Computed values

Task: estimate the r2SCAN+rVV10 result for the cadmium chloride(0001) surface [R3̄m, rhombohedral].
Answer: γ_surf 0.11 J/m^2

Q: What does HSE06 give for Ge₂TeI₂ [R3̄m, rhombohedral] (carriers: both)?
A: The HSE06 minimum direct CB1–CB2 splitting near the CBM is 0.22 eV, the smallest HSE06 direct gap between the first and second conduction bands near the band edge (up to 5 eV) is 0.22 eV, the smallest eigenvalue of the HSE06 hole effective mass tensor is 0.36 m0, the mh* in the heaviest direction (HSE06) is 1.63 m0, the density of states effective mass of holes calculated with the HSE06 hybrid functional is 0.52 m0 and the assured HSE06 hole DOS effective mass is 0.52 m0.

Task: estimate the r2SCAN result for ScGeTe3 [R-3].
Answer: formation energy -0.78 eV per atom

Task: estimate the phonons alone in PBEsol, with the spins held in order, at 300 K result for the Fe-Ni-Al compound Fe₂Ni₃Al [Cmmm, orthorhombic].
Answer: ρph(300 K) 8.07 uOhm cm and phonon-limited electron mean free path at room temperature 16.9 nm

Q: What does r2SCAN's bands fitted to HSE06's (with spin-orbit coupling) give for rhombohedral germanium selenide (temperature: 300, bands: hse06, carriers: holes, doping: 19)?
A: The SOC-included HSE06 gap of the input bands is 0.59 eV.

Task: estimate the HSE06 result for β-cadmium orthotellurate.
Answer: computed smallest direct gap 2.53 eV, computed band gap in the presence of spin-orbit coupling 2.47 eV, mass per unit volume 6.87 g/cm3 and energy relative to the most stable decomposition products -72 meV/atom

Q: What does perturbation theory (r2SCAN) give for CsNaGa2Sb8 [Pmn21] (temperature: 600, bands: hse06, carriers: electrons, doping: 19)?
A: The optical dielectric constant (AMSET input) is 12.1.

Q: What does r2SCAN+rVV10 give for ordered Zr₀.₅Ti₀.₅O₂ [C2/c, monoclinic]?
A: The modulus of elasticity in shear is 98 GPa and the Young's modulus E is 257 GPa.
When Zr0.5Ti0.5O2 (alloy, Pbcn) is measured, the Young's modulus is 161 GPa (impulse excitation on ceramics of several porosities).

Task: estimate the r2SCAN result for the (10-10) surface of Ba3BiN [P63/mmc].
Answer: E_vac − E_VBM 3.24 eV

Q: What does r2SCAN with independent particles and r2SCANh's gap give for bismuth scandium sulfide (BiScS₃) [Pnma, orthorhombic] (gap: own, wavelength: 589, thickness: 500)?
A: The variation of the optical absorption onset with polarisation is 0.08 eV, the absorption coefficient at 589 nm is 0.00 per μm, the theoretical maximum solar cell efficiency for a film 500 nm thick is 5.7 % and the IPA optical dielectric constant is 8.97.

Task: estimate the r2SCAN result for silver iridium sulfide (Ag₃Ir₅S₉) [R3̄, rhombohedral].
Answer: electronic dielectric permittivity εel (r2SCAN meta-GGA) 12.99

Q: What does r2SCAN+rVV10 give for the (102) surface of NaLiCa4Sb2O2 [P-4m2] (remark: may be polar)?
A: The γ_surf is 0.87 J/m^2.

Q: What does HSE06 give for InKSb₃P [Pnma, orthorhombic]?
A: The computed electronic band gap is 0.16 eV.

Q: What does derived from AMSET without the carriers' screening of phonons (r2SCAN's bands fitted to HSE06's, with spin-orbit coupling), and from the phonons' Boltzmann equation (r2SCAN) give for delafossite copper indium oxide?
A: The maximum n-type thermoelectric figure of merit at 900 K (κL scaled from 300 K) is 0.050.

Q: What does r2SCAN with independent particles and HSE06's gap give for calcium silver cadmium oxide (CaAgCdO₃) [P1̄, triclinic]?
A: The variation of the optical absorption onset with polarisation is 0.48 eV, the IPA optical dielectric constant is 14.11, the theoretical maximum solar cell efficiency for a film 30 nm thick is 15.2 % and the absorption coefficient at 589 nm is 25.18 per μm.

Task: estimate the r2SCAN result for Bi₂Al₉CaSb₇Te [R3m, rhombohedral].
Answer: modulus of elasticity in shear 30 GPa and Young's modulus E 74 GPa